- SrTiO₃ (P4mm, tetragonal): rigid-ion Morse (force field) (remark: doubtful; without LO-TO splitting) highest Γ-point phonon frequency 690 cm-1 [lab value: SrTiO3 (cubic perovskite, Pm-3m): highest zone-centre phonon 546 cm⁻¹ (earlier experimental reports)]
- CoNiSi₂ (P4/mmm, tetragonal), -3.6% biaxial strain in the (100) plane: DFT (PBE) DOS within ~0.2 eV of EF 0.583 states/eV per atom, strain-induced change in total energy 7.136 meV atom⁻¹, average in-plane normal stress (+ tensile, − compressive) -1.856 GPa
- GaAlAsP (Pmm2): DFT (PBEsol) min. optical phonon freq. at Γ (imag. as negative) 94.00 cm-1, average high-frequency dielectric constant 10.39, directionally averaged long-wavelength refractive index 3.224
- InAlAsSb (Pmm2), on the lattice of InGaAsSb: DFT (PBE) G_VRH 26.44 GPa, modulus of elasticity (Hill average) 66.75 GPa
- CaMnAsBi (I4/mmm, tetragonal), +1.5% biaxial strain in the (001) plane: MACE-MPA-0 (machine-learned potential) average volume per atom 25.4 Å³ per atom
- Mg₃ZnO₄ (Pm3̄m, cubic): SevenNet-l3i5 (machine-learned potential) average volume per atom 9.8 Å³ per atom
- Sn₂PbSi (P3m1, trigonal): DFT (PBE) min. optical phonon freq. at Γ (imag. as negative) 23.17 cm-1
- Pr₃CrCu₂ (I4₁/amd, tetragonal): DFT (PBE) cell parameter a 9.343 angstrom, unit-cell parameter c 13.03 angstrom
- Li₂Ag (P6/mmm, hexagonal): WC DOS within ~0.2 eV of EF 0.335 states/eV per atom, Fermi velocity averaged over the Fermi surface 7.998 10⁵ m/s, intraband plasma frequency ωp (isotropic average) 6.645 eV, ab-plane unscreened plasma frequency 6.450 eV, Drude plasma energy ħω_p along the c axis 7.018 eV, orientationally averaged ρλ figure of merit 10.09 10⁻¹⁶ Ω m²
- L11 CoPt, -4.5% uniaxial strain along [0001]: SevenNet-0 (machine-learned potential) average volume per atom 13.5 Å³ per atom [lab value: unstrained CoPt (P4/mmm): volume 13.34 Å³/atom (diffraction)]
- HfWVC3 (P3m1): r2SCAN meta-GGA average volume per atom 10.5 Å³ per atom
- Zr2SnGeO8 (Cmm2): HSE06 hybrid DFT calculated energy gap 4.28 eV
- LaAgO₃ (Pm3̄m, cubic): SevenNet-l3i5 (machine-learned potential) formation enthalpy -1.47 eV/atom
- Mo₂VReS₈ (Pmm2, orthorhombic): r2SCAN meta-GGA calculated energy gap 0.00 eV
- ScAlP₂ (P3m1, trigonal): PET-OMat-S (machine-learned potential) average volume per atom 23.5 Å³ per atom
- GeHfO₄ (F4̄3m, cubic): DFT (PBEsol) (remark: without LO-TO splitting) highest Γ-point phonon frequency 1019 cm-1